First-principles data

r2SCAN0 run on iron molybdenum oxide (Fe2Mo3O8) (P6_3mc) finished: Fe spin moment = 3.49 μB, Mo spin moment = 0.01 μB; vs experiment: ordered moment 4.6 μB (for Fe, 4.2 K, neutron powder diffraction)
optB88-vdW run on CeRhIn5 (P4/mmm) finished: ΔHf = -0.43 eV/atom